DFT results

With DFT (r2SCAN), we obtain for cesium sodium yttrium chloride (CsNa2YCl6) (R3) (remark: doubtful) a harmonic average of the effective mass of holes over crystal directions of 3.067 m₀. Calculations on the Ta-Ru compound TaRu5 (Cmmm) with r2SCAN+rVV10 yield a mean atomic volume of 14.1 Å3/atom. With DFT-PBEsol, we obtain for barium platinum bismuth oxide (BaPtBiO6) (P312) (ε_[11-20] = +0.5%, uniaxial) a theoretical energy band gap of 0.00 eV. Calculations on zirconium ruthenium silicide (ZrRuSi2) (R-3m) (at the lattice parameters of ZrCoSi2) with DFT (r2SCAN) yield a mean nearest-neighbor separation of 2.408 Å and a mean Ru-site bond distance (CN = 6) of 2.311 Å. With DFT-PBEsol, we obtain for CuAlSe2 (copper aluminum diselenide) (P42/m) (biaxial ε∥ = +1.5%, (001) plane) (remark: doubtful: two programs disagree under PBEsol) a wavenumber of the lowest-lying optical phonon at the Brillouin zone centre (negative if imaginary) of 39.35 cm-1. With hybrid DFT (HSE06), we obtain for francium yttrium telluride (FrYTe2) (P63/mmc) a conduction-band effective mass of 0.46 m₀. With rev-vdW-DF2, we obtain for lithium magnesium platinum antimonide (LiMgPtSb) (F-43m) a density of states within about 0.2 eV of the Fermi energy of 0.133 states/eV per atom. Calculations on the Ni-Pt-Al compound Ni3PtAl4 (Pmmm) with LDA (VWN) yield a density of states within about 0.2 eV of the Fermi energy of 0.352 states/eV per atom. Calculations on zincblende boron phosphide (F-43m) (biaxial ε∥ = -1.2%, (111) plane) with evGW0@PBEsol yield a theoretical direct band gap of 4.266 eV. When BP (F-43m) is measured, the smallest direct gap is 4.25 eV (film, photo- and electroreflectance). With RPA@r2SCAN, we obtain for CrWN2 (Pmm2) a ΔEf of -0.33 eV atom⁻¹. With PET-OMat-S (machine-learned potential), we obtain for NaCaLuH6 (P-6) (remark: without LO-TO splitting) a highest Γ-point phonon frequency of 1218 cm-1. With PET-OMat-S (machine-learned potential), we obtain for ScCu2GaO4 (P-3m1) (+0.75% biaxial strain in the (0001) plane) a mean atomic volume of 12.4 Å3/atom.